ScAlN2 (P3m1) (+1% biaxial strain in the (11-20) plane) was studied in PET-MAD-S 1.6 (machine-learned potential), where its V/N equals 13 Å³/atom.
Within DFT-PBEsol, GaAl2N3 (Imm2) (at 20 GPa) is found to have a V/N of 10 Å³/atom.
Within DFT-PBEsol, Sr2CdSb2 (#36) is found to have a V/N of 33 Å³/atom.
Within DFT (r2SCAN), NaLa2TaO6 (#14) (uniaxially strained by +2% along [100]) is found to have a V/N of 14 Å³/atom.
Fe5CoTe6 (#148) was studied in PET-OMat-S (machine-learned potential), where its V/N equals 19 Å³/atom.
Within HSEsol, Na2GeN2 (I4/mmm) is found to have a V/N of 16 Å³/atom.
Within PET-MAD-S 1.6 (machine-learned potential), GaVO4 (#227) is found to have a V/N of 11 Å³/atom.
Within DFT (r2SCAN), MgScGa6 (#123) is found to have a V/N of 17 Å³/atom.
Within rev-vdW-DF2, Ag2LiGaF6 (#225) is found to have a V/N of 12 Å³/atom.
Within DFT-PBEsol, Ga2SeTe2 (#9) (under biaxial strain of -1% in the (010) plane) is found to have a V/N of 29 Å³/atom.
ZrNbAl4 (#216) (under biaxial strain of +0.5% in the (001) plane) was studied in hybrid DFT (HSE06), where its V/N equals 17 Å³/atom.
Within DFT-PBEsol, InScMo2O8 (#164) is found to have a V/N of 18 Å³/atom.
Al6P2As3Sb (#115) was studied in DFT (LDA), where its V/N equals 22 Å³/atom.
Within r2SCAN+D3(BJ)-ATM+SOC, HfZrCN (Pmm2) is found to have a V/N of 12 Å³/atom.
Within DFT (r2SCAN), ScTiCo4 (#216) is found to have a V/N of 12 Å³/atom.
Cd2HgZnSe4 (#82) was studied in DFT (r2SCAN), where its V/N equals 27 Å³/atom.
In2GaP3 (I-4m2) was studied in vdW-DF2, where its V/N equals 27 Å³/atom.
Within r2SCAN+SOC, ZrTaRu (#107) is found to have a V/N of 18 Å³/atom.
Within r2SCAN+SOC, ZrTiW2N2 (#38) is found to have a V/N of 13 Å³/atom.
TiSnTe4 (#156) was studied in DFT (LDA), where its V/N equals 27 Å³/atom.
Within rigid-ion Morse (force field), ilmenite-type MgTiO3 (uniaxially strained by -3.6% along [1-100]) is found to have a V/N of 10 Å³/atom. Experiment gives unstrained MgTiO3 (R-3) a volume of 10.25 Å³/atom (diffraction).
TaP2 (Immm) was studied in DFT (r2SCAN), where its V/N equals 16 Å³/atom.
Within SevenNet-0+D3(BJ) (machine-learned potential), CdAl2SnO6 (#164) is found to have a V/N of 12 Å³/atom.
Within DFT (r2SCAN), CsRbLi2Zn2O4 (C222) (+1% uniaxial strain along [001]) is found to have a V/N of 15 Å³/atom.
GaAlP2 (#12) (0.5 GPa) was studied in r2SCAN-L, where its V/N equals 20 Å³/atom.
Within DFT (LDA), MgCd4Te5 (I-4m2) is found to have a V/N of 33 Å³/atom.
Lu2HfC2 (#71) was studied in r2SCAN+SOC, where its V/N equals 17 Å³/atom.
SnO2 (#82) was studied in DFT (r2SCAN), where its V/N equals 23 Å³/atom. In the lab, SnO2 (P42/mnm) shows a volume of 11.92 Å³/atom (diffraction).
CaO3 (Aea2) was studied in Hartree-Fock, where its V/N equals 13 Å³/atom.
Within DFT (r2SCAN), Mg2Bi2S4BrCl (#8) is found to have a V/N of 24 Å³/atom.
GeSi3 (P3m1) was studied in HISS+SOC, where its V/N equals 20 Å³/atom.
Within DFT-PBEsol, SnPb2O6 (C2/m) is found to have a V/N of 14 Å³/atom.